Within DFT-HSE06, lithiophilite (LiMnPO4) is found to have a unit cell dimension a of 10.461 Å, a lattice parameter b of 6.100 Å and a c of 4.734 Å. In the lab, LiMnPO4 (Pnma) shows a = 10.456 Å (olivine, powder XRD, on the paper's own axes).
andradite garnet Ca3Fe2Si3O12 was studied in r2SCAN+U, where its unit cell dimension a equals 12.071 Å. Measurements on it find a = 12.059 Å (andradite).